HfZr<sub>3</sub>V<sub>4</sub>Ge<sub>4</sub> [No. 107] / SOGGA / volume: 16 Å³ per atom
CrMo<sub>2</sub>Si [No. 40] / MACE-MPA-0 (machine-learned potential) / volume: 14 Å³ per atom
BP [No. 194] / GFN1-xTB (tight binding) / volume: 17 Å³ per atom; vs expt.: BP (F-43m): volume 11.68 Å³/atom (diffraction)
LuTaSe<sub>4</sub> [No. 13], [010] axis strained by -3%, remaining dimensions unchanged / DFT (r2SCAN) (remark: without LO-TO splitting) / highest zone-center phonon: 275 cm⁻¹
Hf<sub>2</sub>Ti<sub>2</sub>CN<sub>3</sub> [No. 47] / DFT (r2SCAN) / phonon-limited resistivity at 300 K: 17 μΩ cm
Sc<sub>2</sub>GaAl<sub>3</sub>N<sub>6</sub> [No. 156] / DFT (r2SCAN) / volume: 9 Å³ per atom
LaCeIr2Ga6 [Amm2], +2% biaxial strain in the (001) plane / MACE-MPA-0 (machine-learned potential) (remark: without LO-TO splitting) / highest zone-center phonon: 241 cm⁻¹
ordered Ti<sub>3</sub>In<sub>0.5</sub>Ga<sub>0.5</sub> [No. 187] / MACE-MPA-0 (machine-learned potential) / bulk modulus: 119 GPa